DFT results

formula & space group & system & method & remark & result & experiment \\
\hline
2H-CuInO$_2$ & - & +2% strain applied along the [0001] axis & AM05 & doubtful: the gap is so narrow that the bands may be inverted & directional harmonic mean hole mass ⟨1/m$_h$*⟩⁻¹ 2.848 m0 & - \\
FeTeSe & Pmn21 & - & PBEsol & - & B$_0$ 122 GPa & - \\
ordered NaTa$_{0.5}$Nb$_{0.5}$O$_3$ & R3 & - & PBE & - & conduction-band effective mass 0.64 m0 & - \\
Pt$_5$Pd$_3$Si$_8$ & Pm & +1% strain applied along the [001] axis & PBEsol & - & volume per atom 15 Å³/atom & - \\
ordered Zn$_{0.75}$Cd$_{0.25}$F$_2$ & Pm$\bar{3}$m & - & PET-MAD-S 1.6 (machine-learned potential) & doubtful: the cell is unstable against strain in DFT & elastic modulus C$_{11}$ 232.4 GPa; elastic modulus C$_{12}$ 68.61 GPa; elastic modulus C$_{44}$ -40.48 GPa & - \\
PbO & - & 2D sheet, uniaxially strained in-plane by +1.2%, normal to a shortest lattice vector & HSE03 & - & computed bandgap energy 3.5 eV & - \\
V$_2$STe$_2$ & P$\bar{6}$m2 & +5.4% shear deformation between [1$\bar{1}$00] and [11$\bar{2}$0] & PBEsol & doubtful: the average over energy may be far from the value at the Fermi level itself, and can even change the other way & average DOS within approximately ±0.2 eV of the Fermi level 0.496 states/eV per atom & - \\
TiNbN$_2$ & I4$_1$/amd & - & PBE & - & average DOS within approximately ±0.2 eV of the Fermi level 0.438 states/eV per atom & - \\
CrFe$_4$B$_2$Si & I4/mcm & at 2.5 GPa & MACE-MPA-0 (machine-learned potential) & - & volume per atom 10 Å³/atom & - \\
Mg$_2$AgSn$_2$ & I4$_1$/amd & - & SevenNet-l3i5 (machine-learned potential) & - & volume per atom 24 Å³/atom & - \\
rock-salt VH & Fm$\bar{3}$m & - & revPBE & without LO-TO splitting & top zone-centre optical mode 980 cm-1 & - \\
MoNbSe$_4$ & P$\bar{6}$m2 & - & r2SCAN+rVV10 & - & average DOS within approximately ±0.2 eV of the Fermi level 0.443 states/eV per atom & - \\
FePtPdNi & Cmmm & +1.5% equibiaxial strain in (001) & revPBE & - & net magnetic moment μ 1.1 μB per atom & - \\
YScInN3 & P3m1 & - & r2SCAN & - & computed bandgap energy 1.6 eV & - \\
K$_6$OBr$_4$ & R$\bar{3}$c & - & r2SCAN & - & computed minimum vertical band gap 2.184 eV & - \\
TaPt3S2Se6 & Pm & - & LDA & doubtful: it includes the strain energy of another functional's geometry & formation energy -0.5 eV atom⁻¹ & - \\
μ-Nb$_6$Fe$_7$ & - & - & PBEsol & - & net magnetic moment μ 0.7 μB per atom & - \\
2H-SiC & P63mc & -0.5% uniaxial strain along [0001] & LDA & - & directional harmonic mean hole mass ⟨1/m$_h$*⟩⁻¹ 0.799 m0; ΔE vs. the undeformed cell 0.450 meV per atom; applied uniaxial stress (σ > 0 for tension) -2.866 GPa & unstrained SiC (alpha, wurtzite, P63mc): hole mass 1 m_e (300 K) \\
Pb3Sn3STe5 & Pmmm & +0.75% uniaxial strain along [001] & r2SCAN & - & volume per atom 32 Å³/atom & - \\
FePdSi$_4$ & R$\bar{3}$m & -2.25% biaxial (0001) strain at constant perpendicular cell length & r2SCAN & - & average DOS within approximately ±0.2 eV of the Fermi level 0.278 states/eV per atom; ΔE vs. the undeformed cell 18.76 meV per atom; mean in-plane stress σ$_∥$ (positive = tensile) -9.925 GPa & - \\
GaAs & - & - & rSCAN & - & volume per atom 23 Å³/atom & volume 22.59 Å³/atom (diffraction) \\
anatase-type ZrO2 & I41/amd & +2% biaxial strain in the (001) plane & r2SCAN & without LO-TO splitting & top zone-centre optical mode 572 cm-1 & unstrained ZrO2 (monoclinic, P21/c): highest zone-centre phonon 757 cm⁻¹ (highest Raman-active mode, Raman spectroscopy) \\
Ag$_5$NiSn$_2$ & Pm & - & PET-OMat-S (machine-learned potential) & - & formation energy 0.0 eV atom⁻¹ & - \\
ordered Sc$_{0.5}$Ga$_{0.5}$N & P$\bar{4}$m2 & under uniaxial strain of +4.5% in the [100] direction, other dimensions fixed & LDA & - & conduction-band effective mass 0.31 m0 & - \\